First-principles data

| Compound | Symmetry | Case | Functional | Mean atomic volume [A^3/atom] | experimental value |
|---|---|---|---|---|---|
| Pt | No. 225 | +2.4% biaxial strain parallel to (111) | PET-OMAD-S (machine-learned potential) | 15 | unstrained Pt (Fm-3m): volume 15.09 Å³/atom (diffraction) |
| Al1 Ga5 P6 | No. 8 | - | GFN1-xTB (tight binding) | 22 | - |
| Lu2 Sc2 Si3 | No. 187 | - | PBEsol | 24 | - |
| tetragonal SrHfO3 | No. 140 | - | PET-MAD-S 1.6 (machine-learned potential) | 14 | - |
| In1 Nb1 O2 S2 | No. 4 | - | PBEsol | 16 | - |
| N8 Si1 Ti5 | No. 166 | - | PBE | 11 | - |
| BaCl2 | P-62m | -0.5% uniaxial strain along [11-20] | SevenNet-l3i5+D3(BJ) (machine-learned potential) | 29 | unstrained BaCl2 (Fm-3m): volume 32.95 Å³/atom (diffraction) |
| Ge2Ga2Te5 | P-3m1 | - | rev-vdW-DF2 | 27 | - |